At the DFT-PBEsol level, Hg₃MgSeTe₃ (R3m, No. 160) shows a calculated VBM–CBM gap of 0.00 eV.
At the GW (G0W0 from PBEsol) level, a sheet of LiO2Cl (P42/ncm) (3 layers) (remark: doubtful) shows a calculated VBM–CBM gap of 6.32 eV.
Measurements on bulk PtYbGe (Pnma) find a band gap of 0 eV (a metal, no gap). At the HISS level, the PtYbGe(010) surface (Pnma, No. 62) (film thickness 8.7 Å) shows a calculated VBM–CBM gap of 0.00 eV.
According to hybrid DFT (HSE06), InSnBi (F-43m) has a calculated VBM–CBM gap of 0.00 eV.